Simulation summary

rhombohedral Sb2Se2S (space group R3m, no. 160) by GW (G₀W₀@r²SCAN) => calculated min. direct gap 0.66 eV, quasi-particle pole strength at the valence band top 0.75, Z_CBM 0.77, calculated band-gap energy (incl. SOC) 0.54 eV, calculated SOC-corrected minimum direct gap 0.54 eV; vs experiment: Sb2Se2S (alloy, Pnma): band gap = 1.25 eV (nanostructure, optical absorption)
tetragonal BaNi2As2 by r2SCAN meta-GGA => Ni quadrupolar coupling constant CQ (absolute value) 3.30 MHz, highest Ni NQR frequency 1.65 MHz, Vzz at the As nucleus 3.81 ×10²¹ V/m², electric field gradient asymmetry η at the arsenic nucleus 0.00, As quadrupolar coupling constant CQ (absolute value) 28.7 MHz, highest As NQR frequency 14.3 MHz
tetragonal Pa3N4Se (space group P4/mmm, no. 123) by r2SCAN meta-GGA => color coordinate L* 65, CIELAB a* (+ red, − green) 0.00, CIELAB b* (+ yellow, − blue) -7, chroma in the CIE L*a*b* colour space 7
orthorhombic Ba4BiSbO8 (space group Cmmm, no. 65) by r2SCAN meta-GGA => CBM effective mass 0.54 m_e